Benchmark for Ba3Tb2O5Cl2 (I4/mmm)

Lattice constant a. Experiment gives 4.432 Å (single crystal, 200 K, single-crystal X-ray diffraction). Calculations give 4.401 Å with PBEsol.

Lattice constant c. Experiment gives 24.765 Å (single crystal, 200 K, single-crystal X-ray diffraction). Calculations give 24.7 Å with PBEsol.